DFT results

wurtzite HgTe (P6₃mc, hexagonal)
functional: PET-OMAD-S (machine-learned potential)
elastic constant C44: 8.95 GPa
Poisson's ratio (Hill average): 0.378
longitudinal speed of sound in a polycrystal: 2.550 km/s
transverse speed of sound in a polycrystal: 1.128 km/s
elastic Debye temperature: 116.3 K
measured: HgTe (F-43m): Poisson's ratio 0.344 (isotropic average of measured elastic constants), longitudinal speed of sound 2.76 km/s (298 K), Debye temperature 141.5 K

antifluorite Na₂Te
functional: GGA-PBEsol
mean electron mass: 0.21 electron masses

sinoite (Si₂N₂O), at a pressure of 12 GPa
functional: GGA-PBEsol
hole mass (harmonic mean over directions): 1.362 m_e
shear modulus (Hill average): 87.78 GPa
Young's modulus (Hill average): 204.6 GPa
Poisson's ratio (Hill average): 0.165
longitudinal speed of sound in a polycrystal: 8.382 km/s
measured: Si2N2O (Cmc21) at ambient pressure: shear modulus 90.6 GPa (polycrystal, 100% dense, ultrasonic pulse-echo overlap and resonance), Young's modulus 220 GPa (ceramic, hot-pressed), Poisson's ratio 0.2 (ceramic, extrapolated to zero porosity, MgO additive, ultrasonic phase comparison)

K2S (Fm-3m)
functional: GGA-PBEsol
Poisson's ratio (Hill average): 0.285
longitudinal speed of sound in a polycrystal: 4.248 km/s
transverse speed of sound in a polycrystal: 2.328 km/s
elastic Debye temperature: 240.9 K

Ga₄SbAs₃ (P4̄3m, cubic)
functional: r2SCAN meta-GGA
volume: 24.3 Å³ per atom

WNb (Pm3̄m, cubic)
functional: r2SCAN meta-GGA
density of states within about 0.2 eV of the Fermi level: 0.611 states/eV per atom

rock-salt BaS (Fm-3m), -0.75% biaxial strain in the (111) plane
functional: GGA-PBEsol
volume: 31.6 Å³ per atom
measured: unstrained BaS (Fm-3m): volume 32.58 Å³/atom (diffraction)

NaLi₂Rh₃O₆ (C2/m, monoclinic)
functional: GGA-PBEsol
remark: doubtful
mean electron mass: 2.08 electron masses

yuanjiangite (AuSn), at a pressure of 4 GPa
functional: GGA-PBEsol
lattice constant a: 4.273 Å
lattice constant c: 5.477 Å
density: 12.11 g/cm³
mean distance to the nearest neighbour: 2.780 Å
shortest distance from Sn to its first shell of neighbours: 2.821 Å
longest distance from Sn to its first shell of neighbours: 2.821 Å
measured: AuSn (NiAs type, P63/mmc) at ambient pressure: a = 4.322, c = 5.523 Å (298 K); AuSn (δ, NiAs type, P63/mmc) at ambient pressure: density 11.74 g/cm³

zinc-blende BeO
functional: GW (G0W0 from PBE)
computed smallest direct gap: 10.42 eV
measured: BeO (P63mc): band gap 10.59 eV (ground-state structure, not zinc-blende)

GaAu (P4/nmm, tetragonal)
functional: GGA-PBEsol
volume: 17.0 Å³ per atom
measured: GaAu (Pnma): volume 17.14 Å³/atom (diffraction)

hexagonal graphite (C), -1.2% (0001) biaxial strain
functional: rev-vdW-DF2
elastic constant C11: 1158 GPa
elastic constant C12: 234.9 GPa
elastic constant C13: 3.47 GPa
elastic constant C33: 44.29 GPa
elastic constant C44: -2.29 GPa
energy relative to the unstrained cell: 10.80 meV/atom
measured: unstrained C (graphite, P63/mmc): C11 1060 GPa (single crystal, 293 K), C12 180 GPa (single crystal, 293 K), C13 15 GPa (velocity of sound), C33 36.6 GPa (X-ray c-axis compression), C44 4 GPa (velocity of sound)

CaCu5 (P6/mmm)
functional: r2SCAN meta-GGA
resistivity times mean free path, ρλ (along c): 6.527 10⁻¹⁶ Ω m²

wurtzite AlN (P63mc), at 4 GPa
functional: PET-OMat-S (machine-learned potential)
remark: without LO-TO splitting
top optical phonon: 720 cm⁻¹
measured: AlN (F-43m): highest zone-centre phonon 646 cm⁻¹ (film, infrared spectroscopic ellipsometry)

Ti₃Ru₂Al (P4/mmm, tetragonal)
functional: r2SCAN meta-GGA
computed band gap: 0.00 eV

Ge₂Si (I4₁/amd, tetragonal)
functional: HSE06 hybrid DFT
computed smallest direct gap: 1.073 eV

half-Heusler ScNiSb (F4̄3m, cubic), at a pressure of 5 GPa
functional: GGA-PBEsol
computed smallest direct gap: 1.378 eV

KCdBi (P4/nmm, tetragonal)
functional: GGA-PBEsol
elastic constant C44: 7.92 GPa
Poisson's ratio (Hill average): 0.291
longitudinal speed of sound in a polycrystal: 2.451 km/s
transverse speed of sound in a polycrystal: 1.331 km/s
elastic Debye temperature: 137.9 K

L12 ZrIr₃
functional: r2SCAN meta-GGA
elastic constant C44: 213.7 GPa
Drude plasma energy (mean over directions): 6.309 eV
resistivity times mean free path, ρλ (mean over directions): 8.380 10⁻¹⁶ Ω m²
Poisson's ratio (Hill average): 0.261
longitudinal speed of sound in a polycrystal: 5.335 km/s
transverse speed of sound in a polycrystal: 3.036 km/s

HgAl₂Te₄ (I4̄, tetragonal)
functional: GGA-PBEsol
elastic constant C33: 45.73 GPa
elastic constant C44: 25.14 GPa
Poisson's ratio (Hill average): 0.260
longitudinal speed of sound in a polycrystal: 3.059 km/s
transverse speed of sound in a polycrystal: 1.742 km/s
elastic Debye temperature: 182.2 K

Na₄Mg₃ZnAs₄ (I4̄2m, tetragonal)
functional: GGA-PBEsol
remark: doubtful
static permittivity: 17.6

L12 YPt3 (Pm-3m)
functional: GGA-PBEsol
Drude plasma energy (mean over directions): 4.997 eV
resistivity times mean free path, ρλ (mean over directions): 10.06 10⁻¹⁶ Ω m²
Poisson's ratio (Hill average): 0.306
longitudinal speed of sound in a polycrystal: 4.325 km/s
transverse speed of sound in a polycrystal: 2.285 km/s
elastic Debye temperature: 297.1 K

rutile SnO₂
functional: PBEsol+D3
remark: without LO-TO splitting
top optical phonon: 732 cm⁻¹
measured: highest zone-centre phonon 782 cm⁻¹ (rutile, single crystal, B2g)

α-GeTe (R3m, rhombohedral), +1.6% (0001) biaxial strain
functional: SCAN
remark: doubtful
hole mass (harmonic mean over directions): 0.063 m_e
measured: GeTe (R3m): hole mass 0.3 m_e (2e+20 carriers per cm³, density-of-states)